First-principles data

When beta-F$_{2}$Pb is calculated with DFT-HSE06, the bulk modulus is 71 GPa. Experiment gives F2Pb (Fm-3m) a bulk modulus of 61.1 GPa (cubic, 300 K).

When P$_{2}$S$_{8}$Zn$_{3}$ (P$\bar{4}$n2) is calculated with DFT (LDA), the volume is 19.9 Å³ per atom. As measured, it has a volume of 21.31 Å³/atom (diffraction).

We ran OFR2 on AgTi$_{2}$ (I4/mmm) and found that its lattice constant a is 2.921 Å and its lattice constant c is 11.776 Å. In experiments on it, a = 2.96, c = 11.85 Å (MoSi2 type (C11b), converted to the accepted unit cell).

We ran RPBE on EuGeS$_{4}$Zn (Fddd) and found that its energy of formation is -0.90 eV per atom.